When orthorhombic CeNiC2 (space group Amm2, no. 38) is calculated with r2SCAN, Reuss's bound, as under hydrostatic pressure, the bulk elastic modulus is 135 GPa.
We ran vdW-DF3-opt2 on tetragonal ErVO4 (space group I41/amd, no. 141) and found that its bulk elastic modulus is 145 GPa. In experiments on ErVO4 (I41/amd), the bulk modulus is 134 GPa (single crystal, single-crystal XRD in helium).